Calculated properties

According to r2SCAN+D3(BJ), orthorhombic Ca3BaGe2 in Pmc21 has a volume of 30 Å³/atom.
According to MACE-MPA-0 (machine-learned potential), tetragonal Co4HfGe6 in I-42m has a volume of 15 Å³/atom.
At the MS1 level, Pb2Sn2TeS3 in P4/mmm shows a volume of 28 Å³/atom.
According to MACE-MPA-0 (machine-learned potential), monoclinic Al8P5Bi3 in Pm has a volume of 24 Å³/atom.
At the GGA-PBEsol level, monoclinic Ni8PtCo4 in C2/m shows a volume of 11 Å³/atom.
At the r2SCAN meta-GGA level, tetragonal GaMnGe in I4/mmm shows a volume of 16 Å³/atom.
At the GGA-PBEsol level, monoclinic In4Ba4As3P in Pm shows a volume of 30 Å³/atom.
At the SevenNet-l3i5 (machine-learned potential) level, triclinic Cu4Ag4Pt3Ru3 in P-1 shows a volume of 15 Å³/atom.
According to PET-OMAD-S+D3(BJ) (machine-learned potential), monoclinic InSb3Se2Te4 in Pm has a volume of 28 Å³/atom.
At the rVV10 level, monoclinic TiHf2Te6 in C2/m shows a volume of 31 Å³/atom.
At the rVV10 level, monoclinic SnGaTe in C2/m shows a volume of 34 Å³/atom.
At the r2SCAN+rVV10 level, Mo2Te3S in Cm shows a volume of 24 Å³/atom.
Experiment gives NbAu2 (P6/mmm) a volume of 16.69 Å³/atom (diffraction). At the PET-OMat-S (machine-learned potential) level, NbAu2 in Cmmm shows a volume of 17 Å³/atom.
According to vdW-DF3-opt2, cubic Al4PN3 in Pm-3m has a volume of 11 Å³/atom.
According to SevenNet-0+D3(BJ) (machine-learned potential), monoclinic Bi2MgO4 in C2/m has a volume of 15 Å³/atom.
At the GFN1-xTB (tight binding) level, Al2Ga4NP3As2 in Pm shows a volume of 21 Å³/atom.
At the GGA-PBEsol level, HfZr3Se4H8 in R3m shows a volume of 12 Å³/atom.
At the r2SCAN meta-GGA level, FeCoNi3Pt3 in C2/m shows a volume of 13 Å³/atom.
According to SevenNet-0 (machine-learned potential), trigonal Ag2CaS2 in P-3m1 has a volume of 21 Å³/atom.
According to SevenNet-0 (machine-learned potential), tetragonal Hf4CN3 in P4/mmm has a volume of 12 Å³/atom.
At the HSE06+D3(BJ) level, monoclinic Re2WMoS4Te4 in Cm shows a volume of 20 Å³/atom.
At the r2SCAN+D3(BJ)-ATM level, rhombohedral ScYAsTe in R3m shows a volume of 25 Å³/atom.
According to PET-MAD-S 1.6 (machine-learned potential), orthorhombic Au4Ta2Nb3Zr in Amm2 has a volume of 18 Å³/atom.
According to r2SCAN meta-GGA, rhombohedral NiNb3Ta2 in R-3m has a volume of 17 Å³/atom.
At the r2SCAN+D3(BJ) level, rhombohedral Al2InB2As5 in R3m shows a volume of 20 Å³/atom.
According to SevenNet-l3i5 (machine-learned potential), orthorhombic CdZn3SSeTe2 in Amm2 has a volume of 27 Å³/atom.
At the PET-OMat-S (machine-learned potential) level, tetragonal Au2NiCd3 in P4/mmm shows a volume of 18 Å³/atom.
According to HISS, monoclinic Sn3InAl2Ir4 in Pm has a volume of 18 Å³/atom.
According to r2SCAN meta-GGA, monoclinic La3Cs3TeS5 in Cm has a volume of 35 Å³/atom.
According to r2SCAN+D3(BJ)-ATM, Zr2InAl in I-4m2 has a volume of 21 Å³/atom.
At the GGA-PBEsol level, Y6RhZn5 in Cmmm shows a volume of 21 Å³/atom.
At the SevenNet-0 (machine-learned potential) level, Zr4C3O in Cmmm shows a volume of 13 Å³/atom.